Computed values

silica [#9], +1.5% biaxial strain in the (001) plane by r2SCAN meta-GGA => effective mass of electrons 0.56 m_0 [measured: SiO2 (amorphous): electron mass = 0.5 m_e (film, tunnelling effective mass, thermally grown thin oxide, Fowler-Nordheim tunnelling)]
Ga5P2AsSb2 [I-4m2] by r2SCAN meta-GGA => ΔEf -0.33 eV/atom
BiSc3O7 [#63], on the lattice of Y3BiO7 by DFT (PBEsol) => effective mass of electrons 0.62 m_0
CH3N3O2S [#2] by HSE06+D3 (remark: doubtful) => directional harmonic mean hole mass ⟨1/mh*⟩⁻¹ 4.128 m_0
BaCa3O4 [Pm-3m] by SevenNet-l3i5 (machine-learned potential) => Hill shear modulus 54.02 GPa, Young's modulus (Voigt–Reuss–Hill average) 135.4 GPa, elastic stiffness constant C11 169.2 GPa, elastic stiffness constant C12 52.69 GPa, elastic stiffness constant C44 51.37 GPa, νH 0.253
PtFeMg2O6 [#148] by SevenNet-0 (machine-learned potential) => incompressibility 140 GPa
Cr3NbC2N2 [#12] by HSE06 hybrid DFT => theoretical band gap 0.00 eV
Pd5Ir3 [#15] by PET-MAD-S 1.6 (machine-learned potential) => lowest zone-center optical phonon frequency (negative if imaginary) 70.72 cm-1
Zn2Cd3Te5 [#119] by r2SCAN meta-GGA => atomic volume 32.5 Å3/atom
Ag2Cs4PAs [#38] by HSE06 hybrid DFT => theoretical band gap 1.65 eV
Sn4SbAs2 [#1] by r2SCAN meta-GGA => theoretical band gap 0.00 eV
C8H8N2O2 [#15], at 3 GPa by BLYP+D3(BJ) => effective mass of electrons 1.67 m_0
pyrite-type germanium dioxide by PET-OMat-S (machine-learned potential) => atomic volume 9.0 Å3/atom [measured: GeO2 (P42/mnm): volume = 9.23 Å³/atom (diffraction)]
Hg4PbS5 [#139] by vdW-DF => atomic volume 24.3 Å3/atom
silver tetraiodozincate [#39] by PET-MAD-S 1.6 (machine-learned potential) => atomic volume 35.8 Å3/atom
RuBaN3 [#26] by OFR2 => N(E) within ~0.2 eV of EF 0.267 states/eV per atom